Calculated properties

HfNi2B2 (space group Fmmm) | HSE12s | calculated band gap Eg 0.00 eV
Na2ZnSiSe4 (space group I-42m) | MACE-MPA-0 (machine-learned potential) (remark: without LO-TO splitting) | highest optical phonon frequency at Γ 401 1/cm
Ti3GaB4 (space group Pmmm) | DFT-PBEsol | density of states within about 0.2 eV of the Fermi energy 0.351 states/eV per atom | Voigt–Reuss–Hill shear modulus 178.1 GPa | Hill-averaged Young's modulus 415.8 GPa | Poisson's ratio (Voigt–Reuss–Hill average) 0.167 | polycrystalline longitudinal sound velocity 9.143 km/s | polycrystalline transverse sound velocity 5.780 km/s
TiTaNbMo3 (space group Cmm2) | DFT-HSE06 | calculated band gap Eg 0.00 eV
BeHF (space group I212121), biaxially strained by -1% in the (100) plane | PET-MAD-S 1.6 (machine-learned potential) | mean atomic volume 10.3 Å³ per atom
NaHSe (space group P21/m) | PET-OMAD-S (machine-learned potential) (remark: without LO-TO splitting) | highest optical phonon frequency at Γ 2201 1/cm
ordered Mg0.4Cd0.6S (space group Imm2), biaxially strained by +1% in the (100) plane | DFT-PBEsol (remark: without LO-TO splitting) | highest optical phonon frequency at Γ 344 1/cm
KNa2POS3 (space group Cm) | DFT (LDA) | calculated band gap Eg 2.84 eV
MgTe (space group F-43m), -1% uniaxial strain along [001] | GW (G0W0@r²SCAN) | calculated Eg (direct) 3.998 eV; vs experiment: unstrained MgTe (F-43m): band gap = 3.6 eV
Ca4Sn6AlZn (space group P1) | DFT-r2SCAN | mean atomic volume 26.5 Å³ per atom
Au4CaSb2 (space group R-3m) | HSE12 | calculated band gap Eg 0.00 eV
ordered Hg0.25Zn0.75O (space group P-4m2) | BLYP | calculated band gap Eg 0.00 eV
antiperovskite La3InO (space group Pm-3m), +2.25% [110] uniaxial strain | DFT-HSE06 | mean atomic volume 26.5 Å³ per atom
B4PAsSb2 (space group Pmm2) | DFT-HSE06 | calculated Eg (direct) 0.942 eV
MnPt5 (space group Cmmm) | DFT-r2SCAN (remark: without LO-TO splitting) | highest optical phonon frequency at Γ 215 1/cm
CaZn2SSe2 (space group I-4m2) | PBEsol+D3 | formation energy -0.97 eV atom⁻¹
FrInS2 (space group C2/c) | r²SCAN+rVV10 | effective mass of electrons 0.29 m0
BaSrPdAg (space group Amm2), biaxially strained by -2% in the (001) plane | vdW-DF-cx | density of states within about 0.2 eV of the Fermi energy 0.485 states/eV per atom | average vF 5.300 10⁵ m/s | ΔE vs. the undeformed cell 4.851 meV atom⁻¹ | average of the two in-plane principal stresses (tension taken as positive) -1.309 GPa
wurtzite GaAs (space group P63mc), +6.75% shear strain between [0001] and [11-20] | HISS | calculated band gap Eg 1.62 eV; vs experiment: unstrained GaAs (phase not stated): band gap = 1.4 eV (n+ layer, rounded value)
PtSiS (space group Pca21) | r²SCAN0 | calculated band gap Eg 2.65 eV
La2InSn3Al4 (space group Amm2) | DFT-HSE06 (remark: doubtful) | density of states within about 0.2 eV of the Fermi energy 0.452 states/eV per atom
RbCdBiF6 (space group P312) | r²SCAN+D3(BJ) (remark: doubtful) | harmonic average of the effective mass of holes over crystal directions 6.589 m0
CoAl3 (space group P4/mmm) | HISS (remark: without LO-TO splitting) | highest optical phonon frequency at Γ 357 1/cm
Au2In3Ag (space group R3m) | DFT-HSE06 (remark: doubtful: it includes the strain energy of another functional's geometry) | formation energy -0.20 eV atom⁻¹
VW (space group Pm-3m) | PBEsol+DMFT | largest local d moment surviving at long times in the paramagnet 0.126 μ_B | maximum equal-time d-shell moment 1.780 μ_B | quasiparticle mass renormalization 1.114
Ni2SiO4 (space group Fd-3m), +1.6% biaxial (110) strain at constant perpendicular cell length | DFT-PBEsol (remark: without LO-TO splitting) | highest optical phonon frequency at Γ 765 1/cm; vs experiment: unstrained Ni2SiO4 (spinel, Fd-3m): highest zone-centre phonon = 849 cm⁻¹ (Raman)
CaAuP (space group Cmcm) | PET-OMat-S (machine-learned potential) | maximum zone-centre phonon frequency ω_max of the modelled cell 313.9 1/cm
Mn2Fe2Ni (space group I4mm), +0.5% [001] uniaxial strain | SevenNet-0 (machine-learned potential) | mean atomic volume 11.0 Å³ per atom
A15 Zr3Au | DFT (LDA) | density of states within about 0.4 eV of the Fermi energy 1.060 states/eV per atom
ordered Mg0.5Cd0.25Zn0.25O (space group Cm), biaxially strained by -0.5% in the (001) plane | PBEsol+U | calculated band gap Eg 1.52 eV
BaAgAl3 (space group I4mm), using the BaAgGa3 cell parameters | DFT-PBEsol (remark: doubtful) | unscreened plasma frequency along c 4.270 eV
HfCoNiSi3 (space group R3m), biaxially strained by -1% in the (0001) plane | DFT-PBEsol | density of states within about 0.2 eV of the Fermi energy 0.341 states/eV per atom | ΔE vs. the undeformed cell 2.493 meV atom⁻¹ | average of the two in-plane principal stresses (tension taken as positive) -2.670 GPa